Calculated properties

InNi4Y [F-43m] by r2SCAN => crystal density 8.53 g/cm³, energy above the convex hull of competing phases -23 meV per atom, atomisation energy per atom 4.55 eV per atom, density of states at the Fermi energy 0.68 per eV per atom
SrRb2Br4 [C2] by r2SCAN => crystal density 3.85 g/cm³, energy above the convex hull of competing phases 24 meV per atom, atomisation energy per atom 3.40 eV per atom
Ca12MgO13 [R-3] by r²SCAN+rVV10 => crystal density 3.42 g/cm³, energy above the convex hull of competing phases 28 meV per atom, atomisation energy per atom 5.75 eV per atom
BaSbO2I [Cmcm] by r²SCAN+rVV10 => magnetization M 0.00 μ_B/atom
TiLiON [Pmmn] by r²SCAN+rVV10 => ΔEf -2.29 eV per atom
ScKCl2F2 [P4/mmm] by r2SCAN => crystal density 2.37 g/cm³, energy above the convex hull of competing phases 5 meV per atom, atomisation energy per atom 4.75 eV per atom
selenium-doped Al48N48 subjected to +0.9% strain by VASP (PBEsol, Makov-Payne) => depth of the (+/−) level -0.175 eV, optical ionization energy 0.538 eV
PdP2O6 [Pmna] by r²SCAN+rVV10 => mean atomic volume 13.0 Å³/atom [experiment: volume = 13.41 Å³/atom (diffraction)]